DFT (PBE) gives ThCr2Si2-type Pd2SrSb2 (+1.5% equibiaxial strain in (001)) a density of states within about 0.2 eV of the Fermi energy of 0.371 states/eV per atom, a strain energy of 3.223 meV atom⁻¹ and an average in-plane normal stress (+ tensile, − compressive) of 1.298 GPa.
WC predicts that CuAu-ordered GaAlN2 has a volume of 11.0 Å³ per atom.
DFT (PBE) gives rhombohedral cadmium chloride (CdCl2) (R-3m, no. 166) an electron effective mass m* of 0.37 m_0.
DFT (r2SCAN) gives an isolated sheet of lead oxide (PbO) an ionization energy of 4.86 eV.
WC gives CaSrTi2O6 (P4mm) (remark: doubtful) a hole effective mass (harmonic mean over directions) of 1.299 m_0.
WC predicts that Ga2S3 (Imm2) (at 6 GPa) has a volume of 19.0 Å³ per atom. When Ga2S3 (Cc) at ambient pressure is measured, the volume is 21.34 Å³/atom (294 K, diffraction).
DFT-LDA predicts that Li8HfO6 (R-3) (at 2.5 GPa) has a hole effective mass (harmonic mean over directions) of 1.270 m_0.
GFN1-xTB (tight binding) predicts that SnSi3C2Ge2 (Pmm2) (+2% biaxial strain in the (001) plane) (remark: doubtful: it relaxed to a cell whose proportions differ from the given one's by over 8%) has a volume of 16.8 Å³ per atom.
DFT (r2SCAN) predicts that hexagonal bismuth aluminum oxide (BiAlO3) (P63/mmc, no. 194) (in the unit cell of LuAlO3) has a hole effective mass (harmonic mean over directions) of 1.214 m_0.
DFT (PBEsol) predicts that hexagonal intermetallic PdNi (P-6m2, no. 187) (+0.75% equibiaxial strain in (10-10)) has a volume of 12.9 Å³ per atom.
SevenNet-0 (machine-learned potential) predicts that monoclinic Ni3GeSi2 (Pm, no. 6) ([001] axis strained uniaxially by +1%) has a strain energy of 0.128 meV atom⁻¹ and a uniaxial stress (tension positive) of 0.342 GPa.
optB88-vdW predicts that orthorhombic tungsten molybdenum rhenium sulfide (WMo2ReS8) (Pmm2, no. 25) has a formation energy from the elements of -0.92 eV per atom.
DFT (PBE) gives orthorhombic vanadium platinum nickel silicide (VPt2NiSi2) (Pmc21, no. 26) (in the unit cell of VCo2NiSi2) a magnetization M of 0.13 μ_B/atom.
DFT (PBEsol) gives rhombohedral potassium indium tantalum chloride (K4InTaCl12) (R-3m, no. 166) (+3% biaxial (0001) strain at constant perpendicular cell length) a mean distance to the closest neighbouring atom of 2.594 Å, a smallest first-neighbour distance of tantalum of 2.358 Å and a longest center-to-vertex distance in the Ta coordination polyhedron of 2.358 Å.
SevenNet-l3i5 (machine-learned potential) predicts that CaF2-type CoSi2 (-1.5% biaxial (111) strain at constant perpendicular cell length) has a min. optical phonon freq. at Γ (imag. as negative) of 309.7 cm⁻¹.
TPSS gives monoclinic ZrSiGeO6 (P2, no. 3) an electron effective mass m* of 0.78 m_0.